Calculated properties

Crystal	Space group	Case	Method	Remark	Result	observed
tetragonal Ga4NPAs2	I-4	under biaxial strain of -1% in the (001) plane	PBEsol	-	perpendicular strain ε⊥ along the (001) normal 0.981 %	-
layered hexagonal aluminum nitride	P6_3/mmc	initial space group P63/mmc	HSE06+D3(BJ)	-	calculated Eg^dir 4.691 eV	AlN (F-43m): smallest direct gap 5.93 eV (film, spectroscopic ellipsometry)
orthorhombic GeSi2O6	C222	uniaxial [010] strain of +1%	PET-OMAD-S (machine-learned potential)	-	V/N 15 Å3/atom	-
WC-type niobium nitride	P-6m2	biaxially strained by +3% in the (0001) plane, cell otherwise fixed	LAK	-	calculated band gap 0.0 eV	unstrained NbN (phase not stated): band gap 0 eV (a metal, no gap)
Ti3Hf2C2N3	Cm	-4.5% biaxial strain in the (010) plane, other dimensions held	SevenNet-0 (machine-learned potential)	-	strain energy per atom 89.58 meV per atom; average in-plane normal stress (+ tensile, − compressive) -32.78 GPa	-
B2PN	-	2D sheet, +0.8% uniaxial strain along the shortest lattice vector	PBE	-	resulting in-plane strain in the transverse direction -0.192 %	-
tetragonal NiCuAl2	P4/mmm	under biaxial strain of +1% in the (001) plane	MACE-MPA-0 (machine-learned potential)	without LO-TO splitting	maximum zone-center phonon frequency (no LO-TO splitting) 334 cm^-1	-
alpha-Ga4GeO8	-	under biaxial strain of +2% in the (010) plane	PBE+D3	doubtful	hole effective mass (harmonic mean over directions) 3.079 m_0	-
rock-salt titanium nitride	Fm-3m	shear strain of +1.5% between the [001] and [110] directions	PBE	-	electronic DOS in a window of about ±0.2 eV centered on the Fermi energy 0.426 states/eV per atom; mean magnitude of the group velocity on the Fermi surface 6.967 10⁵ m/s; strain energy per atom 1.099 meV per atom; τ 2.461 GPa	-
monoclinic Y3AlO6	Cm	biaxially strained by +2.4% in the (001) plane, cell otherwise fixed	PBEsol	-	strain energy per atom 8.988 meV per atom; average in-plane normal stress (+ tensile, − compressive) 4.066 GPa	-
orthorhombic phosphorus pentaselenide	Fdd2	-	optB88-vdW	doubtful: the gap is so narrow that the bands may be inverted	CBM effective mass 0.78 m_0	-
L12 CuNi3	-	pressurized to 8 GPa	LDA	-	V/N 10 Å3/atom	-